First-principles data

K4Si23 (Pm-3n) | r²SCAN, at 300 K with vibrations | vibrationally corrected r²SCAN volume at 300 K: 20.43 A^3/atom [experiment: volume 20.24 Å³/atom (diffraction)]
TiO2-II (Pbcn) | r²SCAN, at 300 K with vibrations | vibrationally corrected r²SCAN volume at 300 K: 10.32 A^3/atom [experiment: TiO2 (P42/mnm): volume 10.41 Å³/atom (diffraction)]